Simulation summary

At the r²SCAN level, W2ReRh3 [P2/m] shows a shear modulus of 171 GPa and a Young's modulus of 436 GPa. At the r²SCAN level, TlRh₂O₄ [R-3m, No. 166] (ISPIN = 1) shows a formation energy of -0.89 eV/atom. At the r²SCAN+rVV10 level, ZnCl2 [P42/mnm] shows a net magnetic moment of 0.00 μB/atom. At the r²SCAN level, CaRh₂B₂(110) surface [Fddd, No. 70] shows a work function of 4.45 eV. According to r²SCAN, Be₂SnSiN₄ [Pc, No. 7] has a formation energy of -0.90 eV/atom. At the HSE06 level, SrSn2Se5 [Cmcm] shows a theoretical least direct gap of 0.69 eV and a theoretical band gap with spin-orbit coupling of 0.65 eV. According to HSE06, Sr3Sc2Te2O12 [R-3] has a theoretical band gap of 4.84 eV. According to r²SCAN, ZrNb₆Al₅(21-30) surface [P6/mmm, No. 191] has a surface energy of 2.06 J/m2. At the the study of a defect (r²SCAN, along one configuration coordinate) level, N replacing O (NO) in PbZrSiO₅ [C2/c, No. 15] shows a room-temperature width of the acceptor's emission band of 0.60 eV and a defect's Huang-Rhys factor of 15.2. At the r²SCAN level, paracelsian-type SrGa₂Si₂O₈ shows a formation energy of -2.78 eV/atom. At the r²SCAN level, the (0001) surface of HfCu2 [P6/mmm] shows a surface energy of 1.97 J/m2. At the r²SCAN level, Sc₃Ti₆C₈ [P-31m, No. 162] shows a volume of 11.6 Å³/atom. At the r²SCAN level, NaLiO [P4/nmm] (gap: HSE06, wavelength: 589, thickness: 500) shows a theoretical Kane energy of the transition across the least direct gap of 3.58 eV. At the r²SCAN level, Al (aluminum) [P4₁32, No. 213] shows a volume of 16.4 Å³/atom. Measurements on Al (Fm-3m) find a volume of 16.41 Å³/atom (diffraction). At the r²SCAN level, Fe₅Ge [P-3m1, No. 164] shows a shear modulus of 47 GPa and a Young's modulus of 129 GPa. According to r²SCAN, the (110) surface of CaReO4 [Cmcm] (remark: on (110), next to O and Re) has an energy of H2's fragments side by side in r2SCAN of -0.08 eV.